First-principles data

crystal	symmetry	theory	result	observed
Hg₂WO₄	C2/c	r²SCAN+rVV10	D_calc 9.67 g/cm3; energy relative to competing phases -24 meV/atom; cohesion energy 4.55 eV atom⁻¹	-
CdInAlTe4	I-4	HSE06	atomic volume 34.4 A^3/atom	-
MnNbAsO₂	Ama2	r2SCAN	D_calc 5.49 g/cm3; cohesion energy 5.36 eV atom⁻¹	-
BeAs2	I41/amd	r²SCAN with spin-orbit coupling	r2SCAN+SOC band gap 0.00 eV	-
PdPtTe4	P-3m1	r2SCAN	total magnetic moment per atom 0.00 μB/atom	-
Li₄RhO₄	P4₂/mnm	a test of r²SCAN's magnetic order (no splitting calculated)	mean AM spin splitting at the HSE06 level 0.000 eV	-
KLaPdO3	C2/m	PBE	calculated smallest direct gap 0.84 eV	-
Ge₂SbTe₂	R3m	r²SCAN+D4	heat of formation -0.03 eV atom⁻¹	-
Ag₂Te₄IBr	P1	r²SCAN+rVV10	D_calc 5.93 g/cm3; energy relative to competing phases 11 meV/atom; cohesion energy 2.59 eV atom⁻¹	-
LiHfIrGe	F4̄3m	PBE	atomic volume 15.3 A^3/atom	-
Li₂GeO₃	Pnma	r2SCAN	calculated smallest direct gap 4.46 eV	Li2GeO3 (Cmc21): optical gap 6.0 eV
HfPtGa	P6₃/mmc	r2SCAN	D_calc 14.51 g/cm3; cohesion energy 5.91 eV atom⁻¹; N(EF) 0.489 per eV per atom	-